First-principles data

barium tellurate in I4_1/a was studied in PBEsol, where its static dielectric constant equals 11.
A neutral native Cu interstitial (Cu_i) in lautite (CuAsS) (24-atom cell) was studied in r2SCAN+D3(BJ), where its density of states within about 0.4 eV of the Fermi level equals 0.146 states/eV per atom.
Within PBE, Li2HgI4 in P-42m is found to have a volume of 38 Å³/atom.
Within HSE06@PBE, a (11-20)-oriented surface of Ga2AlPAs2 in P3m1 (10.0 Å film) is found to have an ionization energy of 5.6 eV.
Within HSE06+D3(BJ)-ATM, a (10-10) film of Sc2VN3 (about 8 Å thick ({211} on the underlying cubic axes), with In for the outermost Sc) is found to have a calculated band gap of 0.0 eV.
The (010) surface of PdIn2 in I4/mmm (7.3 Å film) was studied in PBEsol, where its surface energy equals 0.8 J/m2.
Within PBEsol, LaPt2Si2 in P4/nmm is found to have a formation energy of -1.2 eV/atom.
A (11-20)-oriented surface of ordered Na0.5Li2.5P in P3m1 (8.6 Å film) was studied in LDA (remark: doubtful: it includes the strain energy of another functional's geometry), where its surface energy equals 0.7 J/m2.
A neutral Cu interstitial defect (Cu_i) in ScGaO3 in Cm (30-atom cell) was studied in PBE, where its net spin moment of the cell equals 0.926 μB and its largest spin moment on one atom equals 0.196 μB.
A (001) film of CoFe (about 8 Å thick ({110} on the underlying cubic axes), with Ru for the outermost Fe) was studied in r2SCAN, where its work function equals 4.9 eV.
Within PBEsol, a (10-10)-oriented surface of B4 magnesia (14.3 Å film) is found to have a surface energy of 1.4 J/m2. Experiment gives MgO (Fm-3m) a surface energy of 1.2 J/m² (single crystal, solid-vapour).
A (100)-oriented surface of Si2CGe in P-4m2 (8.7 Å film) was studied in PBE, where its work function equals 4.4 eV.
A Si atom occupying a N lattice site (SiN) in Li5NCl2 in R-3m (1 in 4) was studied in r2SCAN, where its lattice constant a equals 3.750 Å, its lattice constant c equals 29.35 Å, its mean distance from the doped site to its 8 nearest neighbours equals 2.404 Å and its change in volume per atom equals 10.08 %.
Within PBEsol, a (111)-oriented surface of Mg3Sc in Pm-3m (10.3 Å film) is found to have a mean distance to the nearest neighbour of 3.072 Å, a distance between the film's outermost nuclei of 7.840 Å and a shortest distance between two atoms of 3.064 Å.
A Ga atom occupying a Pt lattice site (GaPt) (site 5 of 5) in Pt10In2AsP in Pmmm (10% Ga) was studied in LDA, where its lattice constant a equals 3.874 Å, its lattice constant b equals 7.089 Å, its lattice constant c equals 8.068 Å, its mean distance from the doped site to its 12 nearest neighbours equals 2.797 Å and its change in volume per atom equals 1.130 %.
Within PBEsol+D3(BJ), a (110)-oriented surface of copper (6.3 Å film) (remark: doubtful: it includes the strain energy of another functional's geometry) is found to have a surface energy of 2.8 J/m2. In the lab, Cu (fcc, Fm-3m) shows a mean surface energy of 1.7 J/m².
A (11-20)-oriented surface of Al3PAs2 in P3m1 (9.9 Å film) was studied in PBEsol, where its electron affinity equals 4.7 eV.
Within r2SCAN, Ti2AgCu in P4mm is found to have a density of states within about 0.4 eV of the Fermi level of 0.562 states/eV per atom.
A (11-20)-oriented surface of InGaS3 in R3c (6.4 Å film) was studied in r2SCAN, where its electron affinity equals 4.9 eV.
Within r2SCAN, a 2D form of Hf3S4Se2 in Cm (2 layers) (remark: doubtful) is found to have a mean electron effective mass of 0.42 m_e.
A (110)-oriented surface of cubic sodium bismuthide (5.4 Å film) was studied in PBE (remark: doubtful: the gap is so narrow that the bands may be crossed or inverted), where its calculated band gap equals 0.1 eV. When Na3Bi (monolayer (single triple layer), (001) oriented, P63/mmc) is measured, the band gap is 0.44 eV (monolayer, film, 5 K, scanning tunnelling spectroscopy).
KNaCu2Mo2N4 in P-42m was studied in PBE, where its density of states within about 0.4 eV of the Fermi level equals 0.565 states/eV per atom and its energy of mixing from KCuMoN2 and NaCuMoN2 in the P-4m2 structure equals 13.60 meV/atom.
Within PBEsol, a neutral O vacancy (VO) (site 1 of 4) in ordered Sn0.75Ge0.25O2 in P2/m (24-atom cell, from the pure elements) is found to have a formation energy of 4.2 eV.
Within r2SCAN+D3(BJ)-ATM, Ti3IrSi4 in Pm is found to have a formation energy of -0.7 eV/atom.